First-principles data

r²SCAN gives ordered Sc0.4Ga0.2Al0.4N in I-4m2 a calculated smallest direct gap of 2.560 eV.

r2SCAN+D3(BJ) predicts that C2Cl4N3P in Cmcm (at 6 GPa) has a mean atomic volume of 16 Å^3/atom.

r²SCAN gives NiAu3In in I4mm (+2% equibiaxial strain in (100)) a mean density of states in a window of roughly ±0.2 eV centred on E_F of 0.507 states/eV per atom, a strain energy per atom of 1.180 meV/atom and a direction-averaged in-plane stress σ_ip (positive for tension) of 0.508 GPa.

GGA-PBEsol predicts that LaTlInYSe4 in P2/m has a hole effective mass m_h* harmonically averaged over directions of 0.250 mₑ.

LDA gives In3CuO in P4/mbm a mean atomic volume of 18 Å^3/atom.

GGA-PBEsol predicts that Sc5Ag4Al in P4/mmm has a mean atomic volume of 19 Å^3/atom.

SevenNet-l3i5 (machine-learned potential) predicts that GdGa2Sb in P4/mmm has a mean atomic volume of 23 Å^3/atom.

r²SCAN predicts that CsKRhF6 in P3m1 (+4.5% shear deformation between [0001] and [1-100]) has a ⟨d_NN⟩ of 2.147 angstrom, a distance from rhodium to the closest atom in its first coordination shell of 1.922 angstrom and a largest Rh–ligand distance in the first coordination shell of 1.935 angstrom.

r²SCAN gives Cu3NbS4 in I-42m a mean atomic volume of 19 Å^3/atom. When Cu3NbS4 (P-43m) is measured, the volume is 20.80 Å³/atom (294 K, diffraction).

PBEsol+DMFT predicts that KCaNb2O6 in Cmmm (+3% shear deformation between [010] and [001]) has a calculated energy band gap of 0.0 eV.

OFR2 gives VSiC2 in P3m1 (-0.5% uniaxial strain along [11-20]) a mean density of states in a window of roughly ±0.4 eV centred on E_F of 0.364 states/eV per atom.

vdW-DF2 gives Np3Te4 in I-43d a magnetic moment of 1.9 μ_B/atom.

PET-OMAD-S (machine-learned potential) gives Co3Si in P63/mmc (ε = +3% along [0001], all other strain components zero) a strain energy per atom of 12.62 meV/atom and an axial stress under uniaxial loading (tensile positive) of 13.03 GPa.

GGA-PBEsol predicts that PtPd7 in Cmmm has a mean atomic volume of 15 Å^3/atom.

evGW0@r2SCAN gives C18H10S4 in P-1 (at 8 gigapascals) a calculated smallest direct gap of 1.456 eV.

r2SCAN+D3(BJ) predicts that H2VO3 in C2/c (non-spin-polarized) (remark: doubtful) has a mean atomic volume of 8 Å^3/atom.

HSE predicts that Ba2BiBr in R-3m has a mean atomic volume of 44 Å^3/atom.

r²SCAN predicts that ordered Pb2SnS1.5Se1.5 in Cm (-0.5% equibiaxial strain in (100)) has a strain energy per atom of 0.255 meV/atom and a direction-averaged in-plane stress σ_ip (positive for tension) of -0.233 GPa.

MACE-MPA-0 (machine-learned potential) predicts that VZnCd2 in P4/mmm has a formation energy per atom of 0.2 eV atom⁻¹.

TASK predicts that MnSeTe in P3m1 has a mean density of states in a window of roughly ±0.2 eV centred on E_F of 0.356 states/eV per atom, an average Fermi velocity of 5.419 10⁵ m/s, a spin polarization P close to the Fermi level of 59.63 % and a highest spin magnetic moment among all atomic sites of 3.882 Bohr magnetons.

r²SCAN predicts that CsLaSn2O6 in P4/mmm (-1% axial strain in the [001] direction) (remark: doubtful) has a hole effective mass m_h* harmonically averaged over directions of 2.061 mₑ.

OFR2 gives TiNbRu3Al3 in Pmm2 a mean atomic volume of 15 Å^3/atom.

PBEsol+SOC gives PrCO in C2/m (at the lattice parameters of LaCO) a magnetic moment of 0.6 μ_B/atom.

r²SCAN predicts that PbMnWO6 in P312 (moments aligned in the same direction) has a magnetic moment of 0.3 μ_B/atom.